Computed values

compound; space group; case; functional; result; expt.
2H-tungsten diselenide; -; at 0.5 GPa; PBE+D3(BJ); "a-axis lattice constant 3.273 Å; c-axis length 12.71 Å; crystallographic density Dx 9.625 g/cc; avg. NN distance rNN 2.532 Å; shortest Se–X distance (X in the first shell) 2.532 Å; first-shell Se bond distance (max.) 2.532 Å"; "WSe2 (2H, P63/mmc) at ambient pressure: density 9.4 g/cm³; WSe2 (P63/mmc) at ambient pressure: a = 3.3 Å"
As1 In2 P1; P4̄m2, #115; -; DFT-PBEsol; "a-axis lattice constant 4.228 Å; c-axis length 5.977 Å; crystallographic density Dx 5.214 g/cc; avg. NN distance rNN 2.575 Å; shortest P–X distance (X in the first shell) 2.560 Å; first-shell P bond distance (max.) 2.560 Å"; -
Hf1 Pt1 S4; P2/m, #10; -; PBE+D3(BJ); "a-axis lattice constant 5.622 Å; cell parameter along the b axis 3.596 Å; c-axis length 5.883 Å; crystallographic density Dx 7.012 g/cc; avg. NN distance rNN 2.446 Å; lattice angle β of the conventional cell 92.22 degrees"; -
platinum digermanide; Pnnm, #58; +0.5% biaxial strain in the (100) plane; DFT-PBE; "a-axis lattice constant 5.800 Å; cell parameter along the b axis 6.313 Å; c-axis length 2.995 Å; crystallographic density Dx 10.31 g/cc; avg. NN distance rNN 2.535 Å; shortest Pt–X distance (X in the first shell) 2.535 Å"; PtGe2 (Pnnm): a = 5.779, b = 6.197, c = 2.914 Å (diffraction, on the paper's own axes)